{"compound": "Pb3ZrTi2O9", "space_group": "Pm", "method": "PBE", "heat of formation [eV per atom]": -2.38}
{"compound": "TiNbCo4", "space_group": "R-3m", "method": "LAK", "remark": "doubtful: it includes the strain energy of another functional's geometry", "heat of formation [eV per atom]": 0.18}
{"compound": "BiSbSe3", "system": "sheet", "method": "r2SCAN", "calculated VBM–CBM gap [eV]": 0.91}
{"compound": "ordered In0.75Ga0.25N", "space_group": "Pm", "system": "shear strain of +4.5% between the [001] and [010] directions", "method": "LDA", "calculated VBM–CBM gap [eV]": 0.00}
{"compound": "Al3NP2", "space_group": "P3m1", "method": "PBE", "volumetric mass density [g/cm³]": 2.527, "average nearest-neighbor distance ⟨dNN⟩ [Å]": 2.144, "lattice constant a [Å]": 3.634, "lattice constant c [Å]": 9.012, "average distance from the Al site to its first coordination shell [Å]": 2.221}
{"compound": "monoclinic Sc2O3", "method": "PBEsol", "relative energy E_rel (reference: R-3c structure) [meV/atom]": 19.27}
{"compound": "Cs2HfCl6", "space_group": "Fm-3m", "method": "PBEsol", "calculated minimum vertical band gap [eV]": 4.205, "observed": "optical gap = 5.6 eV (powder, photoluminescence excitation maximum of the intrinsic 375 nm emission)"}
{"compound": "Mg6SeTe5", "space_group": "Cmmm", "system": "+2.4% biaxial strain parallel to (001), zero out-of-plane strain", "method": "LDA", "E_strain [meV/atom]": 10.54, "half-trace of the in-plane stress tensor (compression negative) [GPa]": 2.637}
{"compound": "RbKTiCl6", "space_group": "F-43m", "system": "-0.5% uniaxial deformation along [001]", "method": "GW (G0W0 from PBEsol)", "calculated VBM–CBM gap [eV]": 4.68}
{"compound": "TiGeSiO6", "space_group": "P2", "method": "MACE-MPA-0 (machine-learned potential)", "frequency of the lowest Γ-point optical mode (negative values denote imaginary frequencies) [cm^-1]": -75.35}
{"compound": "ZrS2", "system": "sheet, -1% biaxial strain in its plane", "method": "LDA", "frequency of the lowest Γ-point optical mode (negative values denote imaginary frequencies) [cm^-1]": 164.1}
{"compound": "HfSiO4", "space_group": "F-43m", "system": "pressurized to 1.5 GPa", "method": "PBEsol", "remark": "doubtful; without LO-TO splitting", "maximum zone-center phonon frequency (no LO-TO splitting) [cm^-1]": 1092, "observed": "HfSiO4 (I41/amd) at ambient pressure: highest zone-centre phonon = 1018 cm⁻¹ (Raman spectroscopy)"}
{"compound": "WC-type NbN", "space_group": "P-6m2", "method": "PBE", "N(E) within ~0.2 eV of EF [states/eV per atom]": 0.113, "G_VRH [GPa]": 213.9, "polycrystalline Young's modulus (Hill) [GPa]": 523.1, "C11 [GPa]": 567.6, "C12 [GPa]": 205.4, "C13 [GPa]": 132.3, "observed": "NbN (hexagonal epsilon-NbN, P63/mmc): shear modulus = 200.5 GPa (ceramic, 300 K, ultrasonic interferometry); NbN (hexagonal): Young's modulus = 480 GPa"}
{"compound": "YBCO (YBa2Cu3O7)", "system": "+0.5% biaxial strain in the (001) plane", "method": "PET-MAD-S 1.6 (machine-learned potential)", "volume per atom [A^3/atom]": 13.3, "observed": "unstrained YBa2Cu3O7 (Pmmm): volume = 13.24 Å³/atom (diffraction)"}
{"compound": "CdCl2-type NiCl2", "space_group": "R-3m", "system": "-1% (0001) biaxial strain", "method": "rev-vdW-DF2", "maximum local spin moment [μ_B]": 1.418, "E_strain [meV/atom]": 1.835, "half-trace of the in-plane stress tensor (compression negative) [GPa]": -1.249, "observed": "unstrained NiCl2 (R-3m): ordered moment = 2.11 μB (for Ni)"}
{"compound": "CdZn2O3", "space_group": "Cm", "system": "+1.5% uniaxial deformation along [100]", "method": "PBE", "E_strain [meV/atom]": 0.746, "uniaxial stress (+ tensile, − compressive) [GPa]": 1.359}